DFT results

DFT (PBEsol) run on SnTi2O6 [C222] (remark: doubtful) finished: hole conductivity effective mass (directional harmonic mean) = 2.594 m0
DFT (PBE) run on Sn4SiGe3 [P3m1] finished: heat of formation = 0.1 eV per atom
r2SCAN+D3(BJ) run on silicon carbide [P63/mmc] finished: average volume per atom = 16 Å³/atom; vs expt.: SiC (R3m): volume 10.36 Å³/atom (diffraction)
PET-OMat-S (machine-learned potential) run on MnNbP2 [P-3m1] (remark: without LO-TO splitting) finished: ω_max(Γ) = 354 1/cm
PET-OMat-S (machine-learned potential) run on PdFePt2Ni4 [Pmmm] finished: average volume per atom = 13 Å³/atom
DFT (PBE) run on TaNbO5 [Pmc21], ε_[010] = +0.75%, uniaxial (remark: doubtful) finished: conduction-band effective mass = 0.75 m0
r2SCAN meta-GGA run on ZrTi3NbN5 [I4mm], (001) biaxial strain, ε_∥ = +3%, ε_⊥ = 0 finished: density of states within about 0.2 eV of the Fermi energy = 0.459 states/eV per atom, strain energy = 37.51 meV per atom, average of the two in-plane principal stresses (tension taken as positive) = 17.92 GPa
r2SCAN meta-GGA run on Tl6SiGeF14 [Cmmm], at 6 GPa finished: average volume per atom = 15 Å³/atom